Computed values

InGaAl2P4 (space group Pm) / PBE / mass per unit volume: 3.395 g/cm³ / average nearest-neighbor distance: 2.403 Å / unit cell dimension a: 6.880 Å / b-axis length: 3.969 Å / cell length c: 6.890 Å / β (conventional cell): 109.6 °
FeAg₃ (space group Pm-3m) / PBEsol (remark: not the ground state) / mass per unit volume: 10.02 g/cm³ / average nearest-neighbor distance: 2.812 Å / unit cell dimension a: 3.977 Å / average distance between Ag and its 12 nearest neighbours: 2.812 Å / average distance between Fe and its 12 nearest neighbours: 2.812 Å
SiGe (space group Iba2) / PBE / mass per unit volume: 4.176 g/cm³ / average nearest-neighbor distance: 2.398 Å / unit cell dimension a: 6.842 Å / b-axis length: 6.844 Å / cell length c: 6.842 Å / average distance between Si and its 4 nearest neighbours: 2.430 Å
ScAlB₂N₄ (space group P3m1) / PBEsol / mass per unit volume: 3.456 g/cm³ / average nearest-neighbor distance: 1.667 Å / unit cell dimension a: 2.921 Å / cell length c: 9.724 Å / average distance between Al and its 4 nearest neighbours: 1.839 Å / average distance between Sc and its 4 nearest neighbours: 1.994 Å
HfNbV2O8 (space group Pmmm) / PBEsol / mass per unit volume: 6.351 g/cm³ / average nearest-neighbor distance: 1.964 Å / unit cell dimension a: 3.038 Å / b-axis length: 6.554 Å / cell length c: 6.583 Å / average distance between V and its 6 nearest neighbours: 1.960 Å
Ta₄Fe₄BiSb₃ (space group P-43m) / r2SCAN / mass per unit volume: 12.01 g/cm³ / average nearest-neighbor distance: 2.566 Å / unit cell dimension a: 5.947 Å / average distance between Sb and its 4 nearest neighbours: 2.566 Å / average distance between Bi and its 4 nearest neighbours: 2.603 Å
Al₂GaAs₃ (space group Imm2) / r2SCAN / mass per unit volume: 4.221 g/cm³ / average nearest-neighbor distance: 2.456 Å / average distance between Al and its 4 nearest neighbours: 2.457 Å
Th₂Co₃Au (space group P-6m2) / r2SCAN / mass per unit volume: 11.53 g/cm³ / average nearest-neighbor distance: 2.642 Å / unit cell dimension a: 4.199 Å / cell length c: 7.903 Å / average distance between Au and its 3 nearest neighbours: 2.424 Å / average distance between Co and its 3 nearest neighbours: 2.424 Å
Cd2HgZn5S8 (space group Pm) / LDA / mass per unit volume: 5.074 g/cm³ / average nearest-neighbor distance: 2.332 Å / unit cell dimension a: 6.760 Å / b-axis length: 3.851 Å / cell length c: 12.68 Å / β (conventional cell): 90.08 °
BaSrTi₂O₆ (space group I4mm) / PBE / mass per unit volume: 5.398 g/cm³ / average nearest-neighbor distance: 2.082 Å / unit cell dimension a: 5.607 Å / cell length c: 8.155 Å / average distance between Ba and its 12 nearest neighbours: 2.832 Å / average distance between Sr and its 12 nearest neighbours: 2.834 Å
YAs (space group I4/mmm) / PBE / mass per unit volume: 5.503 g/cm³ / average nearest-neighbor distance: 2.913 Å / average distance between As and its 6 nearest neighbours: 2.913 Å; vs observed: YAs (Fm-3m): density = 5.59 g/cm³ (298 K)
Sc2TaNbO8 (space group P2) / PBE / mass per unit volume: 5.698 g/cm³ / average nearest-neighbor distance: 1.961 Å / unit cell dimension a: 4.842 Å / b-axis length: 5.755 Å / cell length c: 5.143 Å / β (conventional cell): 91.23 °
Pt₆SiGe₂ (space group P-6) / r2SCAN / mass per unit volume: 16.29 g/cm³ / average nearest-neighbor distance: 2.466 Å / unit cell dimension a: 6.643 Å / cell length c: 3.586 Å / average distance between Si and its 3 nearest neighbours: 2.391 Å / average distance between Ge and its 3 nearest neighbours: 2.483 Å
YScAlN₃ (space group Pmmm) / PBE / mass per unit volume: 4.763 g/cm³ / average nearest-neighbor distance: 2.195 Å / unit cell dimension a: 3.177 Å / b-axis length: 4.663 Å / cell length c: 9.548 Å / average distance between Sc and its 6 nearest neighbours: 2.297 Å
Cs3KAg2Bi2 (space group Pm) / PBE / mass per unit volume: 5.059 g/cm³ / average nearest-neighbor distance: 3.360 Å / unit cell dimension a: 7.021 Å / b-axis length: 6.945 Å / cell length c: 7.546 Å / β (conventional cell): 107.1 °
ZnCd₃Te₂Se₂ (space group Cmm2) / LDA / mass per unit volume: 5.965 g/cm³ / average nearest-neighbor distance: 2.553 Å / unit cell dimension a: 8.609 Å / b-axis length: 8.672 Å / cell length c: 6.084 Å / average distance between Te and its 4 nearest neighbours: 2.708 Å
AlGa7C2O8 (space group P1) / PBEsol / mass per unit volume: 4.554 g/cm³ / average nearest-neighbor distance: 1.862 Å / unit cell dimension a: 5.298 Å / b-axis length: 5.301 Å / cell length c: 9.338 Å / average distance between Al and its 4 nearest neighbours: 1.841 Å
SnGeSeS₃ (space group Pm) / PBE+D3(BJ) / mass per unit volume: 4.666 g/cm³ / average nearest-neighbor distance: 2.488 Å / unit cell dimension a: 5.847 Å / b-axis length: 3.586 Å / cell length c: 6.221 Å / β (conventional cell): 90.49 °
Ag₂InGaSe₄ (space group I-4) / PBE / mass per unit volume: 5.442 g/cm³ / average nearest-neighbor distance: 2.537 Å / unit cell dimension a: 6.115 Å / cell length c: 11.69 Å / average distance between Ga and its 4 nearest neighbours: 2.462 Å / average distance between In and its 4 nearest neighbours: 2.644 Å
SnPbSi₄Ge₆ (space group Cm) / PBEsol / mass per unit volume: 5.098 g/cm³ / average nearest-neighbor distance: 2.436 Å / unit cell dimension a: 7.053 Å / b-axis length: 12.17 Å / cell length c: 7.052 Å / β (conventional cell): 109.9 °
MgSc₃Ag₄ (space group Im-3m) / PBE / mass per unit volume: 6.137 g/cm³ / average nearest-neighbor distance: 2.961 Å / unit cell dimension a: 6.837 Å / average distance between Sc and its 8 nearest neighbours: 2.961 Å / average distance between Mg and its 8 nearest neighbours: 2.961 Å
Cu3TaSe4 (space group P-43m) / PBEsol / mass per unit volume: 6.493 g/cm³ / average nearest-neighbor distance: 2.434 Å / unit cell dimension a: 5.602 Å / average distance between Se and its 4 nearest neighbours: 2.435 Å; vs observed: a = 5.661 Å (single crystal, 298 K, single-crystal X-ray diffraction)
Al₆PSb₄As (space group Pm) / r2SCAN / mass per unit volume: 3.910 g/cm³ / average nearest-neighbor distance: 2.530 Å / unit cell dimension a: 7.323 Å / b-axis length: 4.228 Å / cell length c: 10.35 Å / β (conventional cell): 90.01 °
Al₂InB₃N₆ (space group P31m) / PBEsol / mass per unit volume: 4.442 g/cm³ / average nearest-neighbor distance: 1.662 Å / unit cell dimension a: 5.050 Å / cell length c: 4.828 Å / average distance between Al and its 4 nearest neighbours: 1.831 Å / average distance between In and its 4 nearest neighbours: 2.050 Å
MnTe₂ (space group Pa-3) / PBE / mass per unit volume: 7.006 g/cm³; vs observed: density = 6.15 g/cm³ (from lattice constant)
CaGa₃Si (space group I4mm) / PBE / mass per unit volume: 4.512 g/cm³ / average nearest-neighbor distance: 2.672 Å / unit cell dimension a: 4.513 Å / cell length c: 10.02 Å / average distance between Ga and its 5 nearest neighbours: 2.673 Å / average distance between Si and its 5 nearest neighbours: 2.547 Å
Ta₃Nb₄VC₅N₃ (space group Cm) / r2SCAN / mass per unit volume: 10.08 g/cm³ / average nearest-neighbor distance: 2.189 Å / unit cell dimension a: 16.52 Å / b-axis length: 2.993 Å / cell length c: 7.688 Å / β (conventional cell): 112.3 °
NdGaO₃ (space group R-3c) / PBEsol / mass per unit volume: 7.670 g/cm³ / average nearest-neighbor distance: 2.038 Å / unit cell dimension a: 5.483 Å / cell length c: 13.07 Å / average distance between Ga and its 6 nearest neighbours: 1.967 Å; vs observed: NdGaO3 (perovskite, Pnma): density = 7.561 g/cm³ (from unit-cell volume)
KSi₃P₃ (space group Pnma) / PBE / mass per unit volume: 2.139 g/cm³ / average nearest-neighbor distance: 2.417 Å / unit cell dimension a: 9.778 Å / b-axis length: 3.578 Å / cell length c: 19.20 Å / average distance between Si and its 3 nearest neighbours: 2.313 Å
Zr₃Au₄Pb₂ (space group P-62m) / PBEsol / mass per unit volume: 13.63 g/cm³ / average nearest-neighbor distance: 2.834 Å / unit cell dimension a: 7.997 Å / cell length c: 3.246 Å / average distance between Au and its 6 nearest neighbours: 2.898 Å
AlGa₃N₂P₂ (space group Pm) / PBEsol / mass per unit volume: 4.505 g/cm³ / average nearest-neighbor distance: 2.053 Å / unit cell dimension a: 5.646 Å / b-axis length: 3.456 Å / cell length c: 6.160 Å / β (conventional cell): 90.55 °
CdZnSnGeO6 (space group R3) / PBE / mass per unit volume: 6.405 g/cm³ / average nearest-neighbor distance: 1.985 Å / unit cell dimension a: 5.323 Å / cell length c: 14.74 Å / average distance between Sn and its 6 nearest neighbours: 2.098 Å / average distance between Ge and its 6 nearest neighbours: 1.957 Å